At the r2SCAN level, MgWPd6 [P4/mmm, tetragonal] shows an a of 3.907 Å and a lattice constant c of 7.857 Å.
At the r2SCAN level, Nb_Zr in Zr4AuAs [P4/mcc, tetragonal] (1 in 16) shows an a of 6.641 Å, a lattice constant c of 5.523 Å, an average nearest-neighbor distance at the 5-coordinate dopant site of 2.835 Å and a change in cell volume per atom of -0.989 %.
According to r2SCAN, As_Se (site 3 of 4) in MgZn2SSe2 [Cm, monoclinic] (1 in 8) has an a of 20.92 Å, a unit cell dimension b of 4.001 Å, a lattice constant c of 6.894 Å, an average nearest-neighbor distance at the 4-coordinate dopant site of 2.433 Å and a change in cell volume per atom of -0.092 %.
According to r2SCAN, Ti4NiAgAl6 [Imm2, orthorhombic] has an a of 3.898 Å, a unit cell dimension b of 3.948 Å and a lattice constant c of 23.97 Å.
According to PBEsol, As substituting for Si (5-fold site) in Ca2Pt4GaSi3 [C222] (1 in 9) has an a of 6.108 Å, a unit cell dimension b of 5.693 Å, a lattice constant c of 10.08 Å, an average nearest-neighbor distance at the 5-coordinate dopant site of 2.585 Å and a change in cell volume per atom of 0.554 %.
At the r2SCAN level, Hf substituting for K in KNbO3 [Pm] (1 in 6) shows an a of 4.012 Å, a unit cell dimension b of 3.999 Å, a lattice constant c of 4.017 Å and a change in cell volume per atom of -0.971 %.
Experimentally, Mg2C3 (Pnnm) has a = 5.279 Å (powder X-ray diffraction, on the paper's own axes). According to r2SCAN, Mg2C3 [Pnnm, orthorhombic] has an a of 5.263 Å, a unit cell dimension b of 6.402 Å and a lattice constant c of 3.717 Å.
According to PBEsol, Pd_Ru in cubic Laves phase PuRu2 (1 in 16) has an a of 7.405 Å, an average nearest-neighbor distance at the 6-coordinate dopant site of 2.651 Å and a change in cell volume per atom of 0.406 %.
According to r2SCAN, KNaBi2Ti4O12 [Amm2] has an a of 7.657 Å, a unit cell dimension b of 7.650 Å and a lattice constant c of 8.682 Å.
According to r2SCAN, Rh_Pt in PtCu3 [Pm-3m, cubic] (1 in 8) has an a of 3.679 Å, an average nearest-neighbor distance at the 12-coordinate dopant site of 2.589 Å and a change in cell volume per atom of -0.372 %.
According to r2SCAN, Pb_Al in Hf2ZrAl [P4/mmm, tetragonal] (1 in 8) has an a of 4.356 Å, a lattice constant c of 4.359 Å, an average nearest-neighbor distance at the 12-coordinate dopant site of 3.134 Å and a change in cell volume per atom of 1.189 %.
At the r2SCAN level, Zr substituting for Y (site 1 of 2) in Y3Sc4N7 [R-3m] (1 in 9) shows an a of 3.295 Å, a lattice constant c of 56.41 Å, an average nearest-neighbor distance at the 6-coordinate dopant site of 2.274 Å and a change in cell volume per atom of -1.097 %.